Calculated properties

LDA run on Ge3Si (space group P21/m) finished: volume = 21.2 A^3/atom
r2SCAN+rVV10 run on NbSn3S3Se5 (space group Pm) finished: volume = 25.0 A^3/atom
r2SCAN run on Ta3Nb4 intermetallic (space group R3m) finished: volume = 18.0 A^3/atom
CHGNet 0.3.0 (machine-learned potential) run on Fe2Te3O12 (space group P21/c) (remark: not the ground state) finished: volume = 16.0 A^3/atom
CHGNet 0.3.0 (machine-learned potential) run on tetragonal BaNi2As2 (space group I4/mmm) finished: volume = 20.3 A^3/atom
HSE06 run on cesium rubidium mercury telluride (CsRbHgTe) (space group P-43m) finished: volume = 44.0 A^3/atom
PBEsol run on hafnium niobium boride (Hf2NbB4) (space group Immm) finished: volume = 11.0 A^3/atom
PBEsol run on lithium iron phosphide (Li4FeP2) (space group Immm) finished: volume = 20.6 A^3/atom
PET-MAD-S 1.6 (machine-learned potential) run on Sc8Fe3RuPd4 intermetallic (space group I4/mmm), at 6 GPa finished: volume = 15.7 A^3/atom
r2SCAN run on Cd2Mn2SeTe3 (space group P3m1) finished: volume = 32.0 A^3/atom
r2SCAN run on cadmium mercury selenide (Cd5Hg2Se7) (space group R3m) finished: volume = 29.1 A^3/atom
HSE06+D3(BJ) run on C6HBr2N3O6 (space group C2), at 1.5 GPa finished: volume = 13.0 A^3/atom; vs lab value: C6HBr2N3O6 (C2) at ambient pressure: volume = 14.61 Å³/atom (296 K, diffraction)
r2SCAN run on B5P3As2 (space group C2) finished: volume = 12.4 A^3/atom
HSE06+D3 run on C6Cl4O2 (space group P21/c) finished: volume = 17.7 A^3/atom; vs lab value: volume = 16.71 Å³/atom (123 K, diffraction)
r2SCAN run on Mn3Fe2Co (space group Pm) (remark: doubtful) finished: volume = 13.2 A^3/atom
r2SCAN run on Cu7Sn3 intermetallic (space group C2/m), +1.5% uniaxial strain along [001] finished: volume = 14.9 A^3/atom